Formula	Space group	System	experiment	Theory	Remark	Result
tetragonal Pt₂InGa	P4/mmm	-	-	LDA	-	N(E) within ~0.2 eV of EF 0.404 states/eV per atom
rhombohedral BaIr	R3̄m	at 2 GPa	-	r2SCAN	doubtful: the run may have ended in a false, metastable or unconverged electronic or spin state	c lattice constant 24.47 Å; ρ_calc 8.192 g/cc
MgNi2O3	C2/m	-	-	WC	doubtful: it includes the strain energy of another functional's geometry	formation energy from the elements -1.48 eV/atom
orthorhombic Zr₃TiN₄O₂	Amm2	-	-	PBEsol	doubtful: it relaxed to a cell whose proportions differ from the given one's by over 8%	total (electronic + ionic) dielectric constant 18.7
monoclinic PNO₂H₆	C2/m	-	PNO2H6 (Cmme): formation enthalpy -180 kcal/mol (298 K)	rVV10	-	formation energy from the elements 0.35 eV/atom
orthorhombic Ti₂PtCuAl₄	Amm2	-	-	r2SCAN+SOC	-	computed energy band gap 0.00 eV
rhombohedral MgCdO₂	R3̄m	-	-	HSE06	-	computed energy band gap 2.92 eV
ZnCdHg2SeTe3	Pmm2	-	-	HSE06	-	lattice constant a 4.486 Å; cell parameter along the b axis 9.048 Å; c lattice constant 6.313 Å; ρ_calc 6.744 g/cc; mean NN distance 2.686 Å
triclinic As₃P	P1̄	-	-	PBE0	-	computed smallest valence-to-conduction band gap at the same k-point 0.918 eV
tetragonal Nb₃Mo₄Cu	I4/mmm	-	-	PBEsol	-	bulk modulus 220 GPa
PbSi3C3Sn	Pm	-2% biaxial strain in the (001) plane	-	r2SCAN	-	mean atomic volume 15.6 Å^3/atom
LiBiOSe	P4/nmm	-1.5% biaxial strain in the (001) plane	-	PBEsol	-	total (electronic + ionic) dielectric constant 44.2
cubic Mn₃Rh	Pm3̄m	+0.75% biaxial strain in the (001) plane	-	HSE06	doubtful: the cell isn't fully relaxed	mean atomic volume 13.1 Å^3/atom
orthorhombic Mn₃Mo	Immm	-	-	revTPSS	doubtful	N(E) within ~0.2 eV of EF 1.068 states/eV per atom; ⟨vF⟩ 2.250 10⁵ m/s; spin polarization near EF -38.91 %; largest local spin magnetic moment μ_spin 2.964 Bohr magnetons
tetragonal KAlSe₂	I4̄2d	-	-	r2SCAN	-	lowest optical-branch frequency at the BZ center (negative for an imaginary mode) 52.54 cm⁻¹; direction-averaged optical dielectric constant 4.239; n∞ (orientational average) 2.059; ne − no -0.064
orthorhombic LaScO3	Pnma	-	band gap 6.0 eV (onset of optical conductivity)	HSE06	-	computed energy band gap 5.85 eV
orthorhombic La₄RuZn	Cmmm	-	-	HSE06	-	N(E) within ~0.2 eV of EF 1.200 states/eV per atom
monoclinic Li₂Ag₂SeS	Pm	-	-	HSE06	-	computed energy band gap 1.67 eV
Ti4Fe	I4/m	at 6 GPa	-	HSE06	-	computed energy band gap 0.00 eV
rhombohedral CsInO₂	R3̄m	-	-	MACE-MPA-0 (machine-learned potential)	without LO-TO splitting	highest-frequency Γ mode without LO–TO splitting 407 cm⁻¹
cubic NiCu₄Sn	F4̄3m	-	-	AM05+SOC	-	N(E) within ~0.2 eV of EF 0.585 states/eV per atom
CrAl2Ga2	Fmmm	-	-	vdW-DF3-opt1	doubtful: the cell and its end members may not have kept one structure	mixing enthalpy with respect to Im3̄m CrGa₄ and Im3̄m CrAl₄ -8.540 meV per atom
Ga4AsSb3	Pmm2	-	-	LAK	doubtful: it includes the strain energy of another functional's geometry	formation energy from the elements -0.30 eV/atom
orthorhombic AlBNP	Pmm2	-3% biaxial strain in the (010) plane	-	PBEsol	-	computed energy band gap 0.00 eV
CoRu3Sn8	P422	-	-	MACE-MPA-0 (machine-learned potential)	-	single-crystal elastic constant C44 35.56 GPa; isotropic Poisson ratio (VRH) 0.310; longitudinal wave speed cL in a polycrystal 4.453 km/s; aggregate shear-wave velocity VS 2.335 km/s; θD from elastic constants 288.6 K
monoclinic Zn₄S₂SeTe	Pm	-	-	r2SCAN+D3(BJ)	-	direction-averaged optical dielectric constant 6.255; n∞ (orientational average) 2.501
CdP2	I4122	-	a = 7.683, c = 4.46 Å (X-ray diffraction); CdP2 (tetragonal): density 4.19 g/cm³	r2SCAN	-	ρ_calc 4.304 g/cc; mean NN distance 2.344 Å; lattice constant a 7.750 Å; c lattice constant 4.481 Å; P-site bond length averaged over the 4 nearest neighbours 2.417 Å
Zr3MoIn2C2	P3m1	-	-	PBEsol+DMFT	-	max. long-lived d moment (PM state) 0.118 Bohr magnetons; largest instantaneous d-shell moment m_inst 1.774 Bohr magnetons; m*/m_band 1.050
tetragonal AgCuHgGeS₄	I4̄	-	-	mBJ	-	computed smallest valence-to-conduction band gap at the same k-point 0.637 eV
monoclinic PbMgZn₂Se₂Te₂	Cm	-	-	HSE06	-	lowest optical-branch frequency at the BZ center (negative for an imaginary mode) 41.10 cm⁻¹
trigonal KInRuH₆	P312	-	-	PBEsol	-	bulk modulus 40 GPa
PbZn3S3Te	P3m1	-	-	HSE06	-	mean atomic volume 25.5 Å^3/atom